First-principles data

trigonal rubidium thallium tin fluoride (Rb2TlSn3F9) (P3c1, no. 158) / r²SCAN / volume per atom 21.0 Å³/atom
rhombohedral sodium strontium oxide (Na2Sr2O3) (R-3m, no. 166) / r2SCAN+rVV10 / volume per atom 15.5 Å³/atom
delta-gallium selenide / r2SCAN+rVV10 / volume per atom 24.6 Å³/atom; vs expt.: volume = 24.41 Å³/atom (diffraction)
trigonal Bi2Ge2S5 (P-3m1, no. 164) / optB86b-vdW / volume per atom 23.3 Å³/atom
Heusler LiNi2Sn / r²SCAN / volume per atom 13.1 Å³/atom; vs expt.: volume = 13.25 Å³/atom (diffraction)
tetragonal BrH2Li5N2 (I4/mmm, no. 139) / r²SCAN / volume per atom 11.6 Å³/atom
chalcopyrite copper indium telluride / r²SCAN / volume per atom 30.3 Å³/atom; vs expt.: volume = 29.33 Å³/atom (diffraction)
TiRuIrIn (P42/mmc) / r²SCAN / volume per atom 15.5 Å³/atom